Simulation summary

LaCo$_5$ in Cccm, uniaxial [010] strain of -3.6% | CHGNet 0.3.0 (machine-learned potential) | average volume per atom: 14.3 A^3/atom [experimental value: unstrained LaCo5 (P6/mmm): volume 14.96 Å³/atom (diffraction)]
AgAuCu$_3$Al$_5$ in Cm, (100) in-plane biaxial strain of -1% | PET-OMat-S (machine-learned potential) | average volume per atom: 15.3 A^3/atom
Al$_3$P$_2$As in Imm2 | MACE-MPA-0 (machine-learned potential) | lowest optical phonon frequency at Γ (imaginary shown as negative): 115.8 cm⁻¹
Cu2Zn3O5 in Imm2 | DFT (PBE) | density ρ: 5.538 g/cm3 | avg. NN distance r$_{NN}$: 1.982 Å | lattice constant a: 3.207 Å | lattice parameter b: 15.93 Å | c-axis lattice parameter: 4.732 Å | mean distance d$_{avg}$ of the 4 nearest atoms from the Cu site: 1.990 Å